First-principles data

YLuSi2O7 in C2, at 1.5 GPa by PET-OMat-S (machine-learned potential) -> mean atomic volume 12.9 Å3/atom
orthorhombic WNbO4 in Cmmm by PBE -> formation enthalpy -2.19 eV/atom
trigonal Pb3ZrTi2S9 in P-3m1 by PBE -> mean atomic volume 23.7 Å3/atom
cubic TiPtSi in F-43m by PBEsol -> ρ 9.041 g/cm^3, average nearest-neighbor distance 2.529 angstrom, length of lattice vector a 5.840 angstrom, avg. NN distance at the Ti site (4 neighbors) 2.529 angstrom
tetragonal Pb2GaSbO6 in P4/mmm by LDA (remark: doubtful) -> hole effective mass (harmonic mean over directions) 0.762 m₀
Ru2GeSi in Pmn21 by PBE -> ρ 8.770 g/cm^3, average nearest-neighbor distance 2.476 angstrom, length of lattice vector a 3.018 angstrom, lattice parameter b 5.905 angstrom, c-axis lattice parameter 6.435 angstrom, avg. NN distance at the Ru site (10 neighbors) 2.687 angstrom
cubic CaOsS3 in Pm-3m by MACE-MPA-0 (machine-learned potential) -> min. optical phonon freq. at Γ (imag. as negative) -204.8 cm⁻¹
Ga4PAs3 in P-43m by r²SCAN -> ρ 5.028 g/cm^3, average nearest-neighbor distance 2.408 angstrom, length of lattice vector a 5.610 angstrom, avg. NN distance at the Ga site (4 neighbors) 2.430 angstrom
tetragonal Ba2ZnN2 in I4/mmm by PBE -> mean atomic volume 22.9 Å3/atom [expt.: volume 22.51 Å³/atom (diffraction)]
tetragonal Ag2CuAl in P4/mmm, pressure: 8 GPa by PBE+D3(BJ) -> electronic density of states near the Fermi level (within about 0.2 eV) 0.278 states/eV per atom, average vF 11.11 10⁵ m/s
orthorhombic Pb2TiVS6 in Pmm2 by LDA -> ρ 5.530 g/cm^3, average nearest-neighbor distance 2.341 angstrom, length of lattice vector a 4.621 angstrom, lattice parameter b 9.171 angstrom, c-axis lattice parameter 4.999 angstrom, avg. NN distance at the S site (2 neighbors) 2.415 angstrom
ZrTi3O8 in C222, +2.4% biaxial strain in the (010) plane, other dimensions held by GFN1-xTB (tight binding) -> calculated E_gap 1.73 eV